DFT results

Formula, Space group, System, Functional, Remark, Result, experiment
TiSnO4, I-4m2, 1 + 1 superlattice, PET-OMAD-S (machine-learned potential), -, cell volume per atom 12.7 Å^3/atom, -
InRh2NiC, P4/mmm, on the lattice of MgRh2NiC, SCAN+rVV10, -, D(E) averaged from about 0.2 eV below to about 0.2 eV above EF 0.617 states/eV per atom; maximum spin magnetic moment on a single atom 0.000 Bohr magnetons, -
BaAg3Si, R3m, -, DFT-r2SCAN, -, enthalpy of formation -0.18 eV per atom, -
AlGe2Sb, I-42d, ε_biax = -0.8% in the (001) plane, DFT-HSE06, without LO-TO splitting, highest phonon wavenumber at q = 0 (without LO–TO splitting) 378 cm⁻¹, -
kesterite Cu2ZnGeS4, I-4, +2% biaxial strain in the (100) plane, DFT-HSE06, -, unit-cell parameter c 10.77 Å; mass density 4.244 g/cc; average nearest-neighbour interatomic distance 2.286 Å; shortest bond length from S to its first coordination sphere 2.249 Å; maximum distance from S to its first-shell neighbors 2.358 Å; relative change in the (100) interplanar spacing -2.325 %, "unstrained Cu2ZnGeS4 (I-4): a = 5.342, c = 10.51 Å (X-ray diffraction); unstrained Cu2ZnGeS4 (wurtz-stannite, Pmn21): density 4.346 g/cm³ (300 K, X-ray)"
BaLaSi2Ge2, P-3m1, in the BaLaAl2Ge2 lattice, DFT-r2SCAN, -, product of resistivity and electron mean free path along the c direction 31.34 10⁻¹⁶ Ω m², -
ordered AlW0.5Mo0.5, P4mm, -, DFT-HSE06, -, calculated energy band gap 0.00 eV, -
Au2TiSe3, Imm2, -, DFT-HSE06, -, calculated energy band gap 1.03 eV, -
LuMnNO, P4/mmm, -, DFT (LDA), not the ground state, D(E) averaged from about 0.2 eV below to about 0.2 eV above EF 0.257 states/eV per atom; Fermi-surface average of vF 4.801 10⁵ m/s; DOS spin polarization near EF -11.83 %; maximum spin magnetic moment on a single atom 3.977 Bohr magnetons, -
WOCl4, I4, ε_biax = -0.5% in the (001) plane, DFT (LDA), -, cell volume per atom 20.4 Å^3/atom, unstrained WOCl4 (I4): volume 23.94 Å³/atom (diffraction)
RbVCl6, R-3, -, DFT-PBEsol, -, enthalpy of formation -1.32 eV per atom, -
SnGeSi2O8, P2/m, -, PET-OMAD-S+D3(BJ) (machine-learned potential), -, cell volume per atom 9.1 Å^3/atom, -
Zr2As, P-62m, -, DFT-PBEsol, -, enthalpy of formation -0.97 eV per atom, -
chalcopyrite ZnSnAs2, I-42d, -, DFT-PBEsol, -, enthalpy of formation -0.15 eV per atom, "formation enthalpy -58.6 kJ/mol, or -0.152 eV/atom"
Ca5VO6, C2/m, -, DFT-PBEsol, not the ground state, cell volume per atom 12.7 Å^3/atom, -
Rb2CN2, C2/m, -, optB86b-vdW, -, cell volume per atom 20.3 Å^3/atom, -